Simulation summary

BEEF-vdW run on Pb4(BO3)2(SO4) (P21/c) finished: computed minimum direct band gap = 3.14 eV [observed: band gap 4.03 eV (monoclinic)]
PBE run on FeSi-type osmium monosilicide finished: a-axis lattice constant = 4.789 Å [observed: a = 4.729 Å (cubic FeSi type, 300 K)]
PBE run on Zn3In2S6 (P3m1) finished: volume per atom = 22.2 A^3/atom [observed: volume 22.29 Å³/atom (diffraction)]
r2SCAN0 run on orthorhombic lanthanum orthoferrite (Pnma) finished: computed band-gap energy = 5.11 eV
vdW-DF3-opt2 run on half-Heusler HfNiSn (F-43m) finished: a-axis lattice constant = 6.070 Å [observed: a = 6.076 Å (laboratory powder XRD)]
r2SCAN+D3 run on dimercury dichloride (HgCl) (I4/mmm) finished: E_f = -0.74 eV per atom [observed: formation enthalpy -133 kJ/mol (at 298.15 K)]
r2SCAN+rVV10 run on brownmillerite-type Sr2Co2O5 (Ima2) finished: stiffness matrix element C33 = 199 GPa, stiffness matrix element C44 = 51.3 GPa, stiffness matrix element C66 = 57.6 GPa
AM05 run on Be3Mn4Si3O12S (P-43n) finished: shear modulus (isotropic average) = 44.1 GPa, isotropic modulus of elasticity E = 117 GPa, ν (polycrystalline) = 0.329, stiffness matrix element C11 = 160 GPa, stiffness matrix element C12 = 91.1 GPa, stiffness matrix element C13 = 91.1 GPa
optB86b-vdW run on triniobium octabromide (Nb3Br8) (R-3m) finished: E_f = -0.97 eV per atom
r2SCAN+D3 run on Li2GeO3 (Cmc21) finished: volume per atom = 10.4 A^3/atom [observed: volume 10.66 Å³/atom (diffraction)]
r2SCAN, corrected for spin-orbit coupling run on ferroelectric tin hypothiodiphosphate finished: computed band-gap energy = 2.34 eV
revPBE+D3 run on niobium iron antimonide (NbFeSb) (F-43m) finished: E_f = -0.40 eV per atom